DFT results

According to DFT-r2SCAN, Cu1 P3 Si4 (Amm2) has a volume per atom of 18.4 Å³ per atom. According to Boltzmann equation in PET-MAD (on a structure that the potential relaxed and DFT didn't), SrHgS2 (C2/m) (temperature: 300) has a mean lattice thermal conductivity κ_L at 300 K (BTE, machine learning potential) of 3.90 W/m·K, a MLIP-BTE lattice thermal conductivity κ_L in the best-conducting direction at 300 K of 6.70 W/m·K, a lattice contribution to the thermal conductivity at 300 K, minimized over direction (Boltzmann equation, ML interatomic potential) of 1.50 W/m·K, a κ_L anisotropy (max/min) at 300 K from the phonon BTE with an ML potential of 4.59, a directionally averaged lattice thermal conductivity κ_L of the isotopically pure crystal at 300 K from the phonon BTE with an ML potential of 3.90 W/m·K and an average phonon linewidth-to-frequency ratio at 300 K from the Boltzmann transport equation with a machine-learned interatomic potential of 2.2 %. According to DFT-r2SCAN, Ac1 Ga1 O3 (I4/mcm) has a volume per atom of 12.3 Å³ per atom. As measured, HgGa2S4 (I-4) has a band gap of 2.84 eV (300 K, same data interpreted as direct gap, unpolarized, optical measurements). At the GW (G0W0 from r2SCAN) level, defect chalcopyrite HgGa2S4 (I-4) (start: r²SCAN) shows a calculated band gap E_g of 3.04 eV. According to r2SCAN+rVV10, InTeI (P21/c) (remark: without LO-TO splitting) has a highest Γ-point phonon frequency of 191 cm-1. At the r2SCAN+rVV10 level, TlCuSe (Pnma) shows a volume per atom of 22.9 Å³ per atom. According to r2SCAN+rVV10, Hg3Ga2Te5Br2 (Amm2) has a decomposition energy ΔE_d (compound minus competing phases) of 18 meV per atom. According to DFT-r2SCAN, Ge3 S2 Se1 (Pnma) has a volume per atom of 23.1 Å³ per atom. At the r2SCAN+rVV10 level, anti-PbCl2-type Cs₂Se shows a low-frequency dielectric constant of 8.6. According to DFT-r2SCAN, Cu1 Pt1 Zr4 (I422) has a calculated band gap E_g of 0.00 eV. At the r2SCAN+rVV10, averaged at 300 K level, PbBI5 (I-4) shows an avg. m_h* of 0.40 m₀. According to DFT-r2SCAN, PbBrF (P4/nmm) has a clamped-ion permittivity ε_∞ computed with the r2SCAN functional of 4.98. According to r2SCAN, averaged at 300 K, Nb1 O3 Tl1 (Pm-3m) has an avg. m_h* of 0.51 m₀. At the r2SCAN+rVV10 level, HfNb2Te2 (P4/mmm) (wavelength: 633, thickness: 10) shows a CIE 1976 a,b chroma of 1, an integrated solar absorptance A_sol of an optically flat surface of 51 %, a visible light transmission (VLT) at 10 nm film thickness of 30 %, a width of the energy window where the principal components of Re ε differ in sign of 0.19 eV and a reflectance difference between polarizations at 633 nm of 3 points. According to r2SCAN with spin-orbit coupling, by independent particles and with the shift to HSE06's gap, at long wavelengths, Br4 Cs2 S1 (P4/mmm) (gap: HSE06, wavelength: 589, thickness: 500) has a static refractive index (independent-particle approximation with spin-orbit coupling) of 1.94 and a static birefringence Δn (IPA, with SOC) of 0.479. According to r2SCAN+D4, Bi1 Br2 Li1 Se1 (Cmc2₁) has a ΔH_f of -1.03 eV/atom. At the DFT-HSE06 level, Mg6 N2 Se1 Si1 (P4/mmm) shows a net magnetic moment μ of 0.00 Bohr magnetons per atom. According to anisotropic Eliashberg theory in PBEsol, B1 Hf3 N3 Sc1 (Pm-3m) has a T_c (aniso. Eliashberg) of 0.0 K. At the r2SCAN, of the electrons alone, at long wavelengths level, S4 Si1 Sn2 (P2₁) shows a birefringence magnitude of 0.233 and a refraction index of 2.735. According to DFT-r2SCAN, MgPt2Ga2Ge (P-4m2) has a net magnetic moment μ of 0.00 Bohr magnetons per atom. According to r2SCAN+rVV10, Bi2 Br1 Lu1 O4 (P4/mmm) has a low-frequency dielectric constant of 21.4. At the DFT-r2SCAN level, Al2 Ca1 Y2 (Pmmn) (no spin) shows a volume per atom of 29.3 Å³ per atom. When Mn5(HPO4)2(PO4)2·4H2O (C2/c) is measured, the density is 3.19 g/cm³ (huréaulite). At the r2SCAN+U level, Mn5(HPO4)2(PO4)2·4H2O (C2/c) shows a density of 3.19 g/cc and a decomposition energy ΔE_d (compound minus competing phases) of -8 meV per atom. Experiment gives MgS (rock salt, Fm-3m) a static permittivity of 11. At the r2SCAN+rVV10 level, wurtzite MgS (P63mc) shows a low-frequency dielectric constant of 6.3. At the linear response in PBEsol level, B2 Nb2 Tc1 (P4/mbm) shows an EPC constant λ of 0.50. At the DFT-PBEsol level, Ba1 Ca3 H12 Rh3 (R-3m) shows a volume per atom of 10.6 Å³ per atom. According to a calculation of effective masses (r2SCAN on HSE06's structure, without spin-orbit coupling), spinel ZnGa₂O₄ has a ⟨m_h*⟩ (r²SCAN) of 2.07 m₀, an electron density-of-states effective mass of 0.27 m₀, a m*_e along the lightest axis of 0.27 m₀, an electron effective mass in the heaviest direction of 0.27 m₀, an energy separation to the next conduction band at the CBM of 3.62 eV and a hole density-of-states effective mass of 13.14 m₀. Experimentally, Ca1 O4 W1 (I41/a) has a volume of 13.03 Å³/atom (diffraction). According to r2SCAN+rVV10, Ca1 O4 W1 (P2/c) has a volume per atom of 12.4 Å³ per atom. At the DFT-HSE06 level, Ba3 N1 Sb1 (R3m) shows a calculated band gap E_g of 0.94 eV. According to DFT-HSE06, antifluorite Na₂Te has a calculated smallest valence-to-conduction band separation at the same k-point of 2.93 eV. According to PBEsol, harmonic, rock-salt PaN has a lowest Γ-point optical phonon frequency (PBEsol, negative if imaginary) of 417 cm-1, a PBEsol wavenumber of the highest mode at q = 0 with no LO-TO correction of 417 cm-1, a minimum phonon wavenumber over wave vectors that double the unit cell (DFT-PBEsol, negative when imaginary) of 117 cm-1, a largest imaginary phonon frequency from PBEsol (shown as negative, 0 if none) of 0 cm-1, a maximum phonon frequency (PBEsol) of 470 cm-1 and an average phonon wavenumber in GGA-PBEsol of 271 cm-1. At the DFT-r2SCAN level, P1 Se3 Y4 (I4/mmm) shows an electrical resistivity at 300 K of 22.8 micro-ohm cm.